Computed values

1. SnAs2O7 (space group P212121): r2SCAN enthalpy of formation -1.38 eV per atom
2. rhombohedral NSr2 (space group #166), neutral missing N atom (v_N): r2SCAN+rVV10 M_tot(with vacancy) − M_tot(pristine) 0.00 μ_B
3. hexagonal N3RuTa4(10-11) (space group #187): r2SCAN specific surface energy 2.77 J/m2
4. CoGa2 (space group P4/mmm): r2SCAN B0 133 GPa
5. cubic Cs6F8HfTe (space group #225): r2SCAN+rVV10 cell volume per atom 26.2 Å³/atom
6. triclinic Al2Hg3Li2Mg2S9 (space group #1): r2SCAN+rVV10 cell volume per atom 22.0 Å³/atom
7. Sr8Al12SbO24I (space group P-43m): r2SCAN theoretical density 3.27 g/cm^3, decomposition energy (negative if stable) -16 meV/atom, E_coh 6.00 eV per atom
8. defect chalcopyrite HgIn2Te4 (space group I-4), interstitial Ag: r2SCAN+rVV10 (remark: may include the filling of a band) interstitial silver binding energy -0.89 eV
9. LiCuAl2S4 (space group I-4): a fit to the RPA's screening (on r2SCAN's bands) inverse screening radius 1.25 Å⁻¹
10. orthorhombic Ba7Ca8O16Sn (space group #26): r2SCAN0 cell volume per atom 17.4 Å³/atom
11. monoclinic FeRuSi2 (space group #4): r2SCAN G 109 GPa, Young's modulus of elasticity 278 GPa
12. cubic C2TaZr (space group #227): r2SCAN G 209 GPa, Young's modulus of elasticity 503 GPa
13. monoclinic Ba2In2Pd3PtTl2(102) (space group #6): r2SCAN specific surface energy 0.73 J/m2
14. Ca3Al2Si3O12 (space group Ia-3d): r2SCAN cell volume per atom 10.4 Å³/atom; vs observed: volume = 10.44 Å³/atom (diffraction)
15. tetragonal ordered GeTe0.4S1.6(001) (space group #81): r2SCAN specific surface energy 0.17 J/m2
16. Ru2Pt (space group R-3m), (0001) surface: r2SCAN (remark: on (0001), next to Pt) activation barrier Ea for dissociative adsorption of H2O(g) calculated with the r2SCAN functional 1.01 eV, kinetic barrier to dissociation of surface-bound H2O with the r2SCAN meta-GGA 1.27 eV, ETS(H2O dissociation, r²SCAN) 1.01 eV, adsorption energy ΔE_ads of H2O dissociated into neighboring fragments, calculated with r2SCAN 0.79 eV